monoclinic W₂NbCN₂ (Pm, #6) was studied in r2SCAN, where its near-Fermi-level density of states (DOS, window half-width ≈ 0.4 eV) equals 0.350 states/eV per atom.
NbPt3Se8 (P2/m) was studied in r2SCAN+rVV10, where its near-Fermi-level density of states (DOS, window half-width ≈ 0.4 eV) equals 0.361 states/eV per atom.
CoFe (P-3m1) (-1% biaxial strain in the (10-10) plane) was studied in PBEsol (remark: doubtful), where its near-Fermi-level density of states (DOS, window half-width ≈ 0.4 eV) equals 1.333 states/eV per atom, its largest on-site spin moment equals 1.375 Bohr magnetons, its E_strained − E_unstrained equals 3.382 meV/atom and its average in-plane stress (σ_xx + σ_yy)/2 (tensile > 0) equals -4.884 GPa. In experiments on unstrained CoFe (Pm-3m), the ordered moment is 2.8 μB (for Fe, ordered alloy, approximate, neutron diffraction and magnetization).
orthorhombic Fe₃PtNi₈ (Pmmm, #47) (+3% isotropic strain within the (001) plane) was studied in PBE, where its near-Fermi-level density of states (DOS, window half-width ≈ 0.4 eV) equals 0.889 states/eV per atom, its spin polarisation of the electronic states near the Fermi level equals -57.17 % and its largest on-site spin moment equals 2.938 Bohr magnetons.
Within SCAN, cubic Gd₂Mo₂O₇ (Fd3̄m, #227) is found to have a near-Fermi-level density of states (DOS, window half-width ≈ 0.4 eV) of 0.205 states/eV per atom, a spin polarisation of the electronic states near the Fermi level of 99.98 % and a largest on-site spin moment of 6.843 Bohr magnetons. In experiments on it, the ordered moment is 5.7 μB (for Gd, 1.7 K, neutron powder diffraction).
monoclinic VNbO₄ (Pc, #7) was studied in PBEsol, where its near-Fermi-level density of states (DOS, window half-width ≈ 0.4 eV) equals 0.404 states/eV per atom, its spin polarisation of the electronic states near the Fermi level equals 68.89 % and its largest on-site spin moment equals 1.621 Bohr magnetons.
Within PBE, monoclinic Ta₅O₁₂ (C2, #5) is found to have a near-Fermi-level density of states (DOS, window half-width ≈ 0.4 eV) of 0.262 states/eV per atom.
Within r2SCAN, orthorhombic MoFe (Cmmm, #65) is found to have a near-Fermi-level density of states (DOS, window half-width ≈ 0.4 eV) of 0.708 states/eV per atom and a largest on-site spin moment of 2.540 Bohr magnetons.